At the r2SCAN level, Ba5Cd2Ga3Pb [P-6m2] shows a mean atomic volume of 33.7 A^3/atom.

At the r2SCAN+rVV10 level, Rb2I6BrCl [No. 2] shows a mean atomic volume of 42.6 A^3/atom.

According to PBEsol, MgZr3N [No. 221] has a mean atomic volume of 18.0 A^3/atom.

At the r2SCAN level, ZrMoSi [No. 189] shows a mean atomic volume of 16.8 A^3/atom.

At the r2SCAN+rVV10 level, KInZrBr6 [No. 146] shows a mean atomic volume of 32.0 A^3/atom.

At the PBEsol level, CsKLiGaF6 [No. 216] shows a mean atomic volume of 14.1 A^3/atom.

At the rev-vdW-DF2 level, Bi3Ir2I3 [No. 155] shows a mean atomic volume of 28.7 A^3/atom.

According to r2SCAN, MnPdCuSn [No. 166] has a mean atomic volume of 15.7 A^3/atom.

At the HSE06 level, Li3CoF5 [No. 4] shows a mean atomic volume of 9.4 A^3/atom.

According to r2SCAN, YCoNiP2 [No. 119] has a mean atomic volume of 13.9 A^3/atom.

According to r2SCAN, NaYSnF6 [P3] has a mean atomic volume of 13.2 A^3/atom.

At the HSE06+D3 level, HgAsO3 [No. 162] shows a mean atomic volume of 15.3 A^3/atom.

At the r2SCAN level, UBe16C9 [No. 166] shows a mean atomic volume of 7.3 A^3/atom.

At the r2SCAN level, Ti4Cu3 [No. 191] shows a mean atomic volume of 14.4 A^3/atom.

According to PBEsol, Zr3C [No. 194] has a mean atomic volume of 18.2 A^3/atom.

According to PBEsol, SrMgSi3 [No. 107] has a mean atomic volume of 20.9 A^3/atom.

At the r2SCAN level, SrNi4Sn2 [I4/mcm] shows a mean atomic volume of 16.9 A^3/atom.

At the r2SCAN+rVV10 level, MgCuZn [No. 194] shows a mean atomic volume of 14.8 A^3/atom.

According to r2SCAN+rVV10, BaSrNH [No. 156] has a mean atomic volume of 20.9 A^3/atom.

At the PBEsol level, BaCaHf2O6 [No. 105] shows a mean atomic volume of 13.5 A^3/atom.

According to r2SCAN, Ca4Ga3Si5 [No. 42] has a mean atomic volume of 21.1 A^3/atom.

According to r2SCAN, LiAlSiS4 [No. 16] has a mean atomic volume of 20.9 A^3/atom.

Experimentally, Sr2Pt2Cd (Immm) has a volume of 24.86 Å³/atom (293 K, diffraction). According to r2SCAN, Sr2Pt2Cd [No. 71] has a mean atomic volume of 24.9 A^3/atom.

According to HSE06+D3, ZrSb2Se5 [No. 12] has a mean atomic volume of 26.2 A^3/atom.